First-principles data

formula, symmetry, case, functional, remark, result, measured
V2MoO8, Cmm2, +1.5% uniaxial strain along [100], r²SCAN, -, average volume per atom 13.0 Å³/atom, unstrained V2MoO8 (Cmm2): volume = 13.18 Å³/atom (diffraction)
AgMnTiS4, Imma, -, r2SCAN+rVV10, -, magnetic moment per atom 0.00 μB per atom, -
NbGeC2, P3m1, +1% biaxial strain in the (0001) plane, MACE-MPA-0 (machine-learned potential), -, average volume per atom 13.3 Å³/atom, -
Sn4AsP3, Pm-3m, -, GGA-PBEsol, -, min. optical phonon freq. at Γ (imag. as negative) 52.60 cm^-1, -
C14H14N4O4, #2, -, HSE06+D3(BJ), -, calculated lowest direct band-gap energy E_dir 3.219 eV, -
O6PbSn2Zr, #99, -, MACE-MPA-0 (machine-learned potential), -, min. optical phonon freq. at Γ (imag. as negative) -122.0 cm^-1, -
C2GaW3, #194, at 8 GPa, r²SCAN, -, change in cell volume -2.811 %, -
CdYCu4, F-43m, -, r²SCAN, -, Poisson's ratio (Voigt–Reuss–Hill average) 0.300; polycrystalline longitudinal elastic wave velocity v_l 4.703 km s⁻¹; S-wave velocity of the polycrystalline material 2.512 km s⁻¹; elastic-constant Debye temperature T_D 336.4 K, -
Bi4SSc5, #139, -, SevenNet-0 (machine-learned potential), -, min. optical phonon freq. at Γ (imag. as negative) -99.92 cm^-1, -
HfCo2Al, P4/mmm, -, r²SCAN, -, ΔE_f -0.50 eV per atom, -
NiO3Zr, #148, -, r²SCAN, doubtful: two programs disagree under PBEsol, calculated E_g 2.82 eV, -
Hf3S4SeTe, #156, -, HSE06+D3(BJ), -, calculated E_g 0.00 eV, -
Fe6MoTi5, #71, under uniaxial strain of +3.6% in the [100] direction, GGA-PBEsol, -, longest center-to-vertex distance in the Fe coordination polyhedron 2.589 Å; average transverse strain -1.111 %, -
NbPt5Zn2, #139, -1% biaxial strain parallel to (001), MACE-MPA-0 (machine-learned potential), -, average volume per atom 15.2 Å³/atom, -
BiGa2Sb, #115, -, GGA-PBEsol, -, K_0 46 GPa, -
Al7N2P5, #119, in the unit cell of Ga7N2P5, r²SCAN, doubtful, directional harmonic mean hole mass ⟨1/m_h*⟩⁻¹ 0.400 m_0, -
Ti3VSiC2, Cmcm, -, HSE, -, N(E) within ~0.4 eV of E_F 0.264 states/eV per atom, -
MnSiTe4Tl2, #121, -, r²SCAN, doubtful, directional harmonic mean hole mass ⟨1/m_h*⟩⁻¹ 1.132 m_0, -
CuGaO6Ti2, #146, -2.4% biaxial strain parallel to (10-10), GGA-PBEsol, -, "E_strained − E_unstrained 10.92 meV atom⁻¹; average in-plane normal stress (+ tensile, − compressive) -7.096 GPa", -
S2Sn, #166, +0.5% biaxial strain parallel to (10-10), rev-vdW-DF2, -, calculated lowest direct band-gap energy E_dir 1.475 eV, "unstrained S2Sn (CdI2 type (C6), P-3m1): smallest direct gap = 2.88 eV (direct transition, optical absorption)"
RhSn2, #225, -, r²SCAN, -, ΔE_f -0.41 eV per atom, -
AlInPSb, #17, -, SCAN, doubtful: it includes the strain energy of another functional's geometry, ΔE_f -0.29 eV per atom, -
LuZn2Ga, Cmcm, -, PET-OMat-S (machine-learned potential), -, VRH shear modulus G 46.08 GPa; VRH-averaged elastic modulus E 115.6 GPa; Poisson's ratio (Voigt–Reuss–Hill average) 0.254; polycrystalline longitudinal elastic wave velocity v_l 4.011 km s⁻¹; S-wave velocity of the polycrystalline material 2.303 km s⁻¹; elastic-constant Debye temperature T_D 290.9 K, -
FeHf3Sb2Zr3, #189, -, r2SCAN+rVV10, -, N(E) within ~0.2 eV of E_F 0.932 states/eV per atom, -